DFT results

Experimentally, BN (F-43m) has a volume of 5.91 Å³/atom (diffraction). DFT (r2SCAN) predicts that BN (space group Pm) has an atomic volume of 9.5 Å3/atom.
DFT (r2SCAN) gives Zr3TiTe4 (space group P-6m2) an atomic volume of 23.6 Å3/atom.
Experiment gives CuAl2 (I4/mcm) a volume of 14.96 Å³/atom (diffraction). DFT (LDA) predicts that theta-CuAl₂ has an atomic volume of 14.0 Å3/atom.
r2SCAN+U predicts that Cs₂CoUO₆ (space group Immm) has an atomic volume of 20.7 Å3/atom.